When rhombohedral CoBi2Te4 [R-3m, no. 166] is calculated with LDA, the net magnetic moment μ is 0.00 μB per atom.
We ran PBE on MnFeCoNi5 [Pmm2] and found that its net magnetic moment μ is 1.30 μB per atom.
When cubic CoFe [Pm-3m, no. 221] (uniaxial strain ∥ [111]: -2%) is calculated with PBEsol, the net magnetic moment μ is 2.20 μB per atom. When unstrained Fe0.5Co0.5 (Pm-3m) is measured, the saturation moment per atom is 2.42 μB (magnetization).
When hexagonal Co3Pd [P-6m2, no. 187] (in the Co3Cu lattice) is calculated with RPBE, the net magnetic moment μ is 1.31 μB per atom.
When tetragonal Cu2Cd3Sn3O8 [P4mm, no. 99] is calculated with PBE+D3(BJ), the net magnetic moment μ is 0.01 μB per atom.
We ran r2SCAN on monoclinic LiFeSi2O6 [C2/c, no. 15] and found that its net magnetic moment μ is 0.00 μB per atom.
We ran PBEsol on orthorhombic MnSe [Cmcm, no. 63] and found that its net magnetic moment μ is 0.00 μB per atom.
When tetragonal La2RuAlO6 [I4/m, no. 87] (+1% equibiaxial strain in (001)) is calculated with revTPSS, the net magnetic moment μ is 0.10 μB per atom.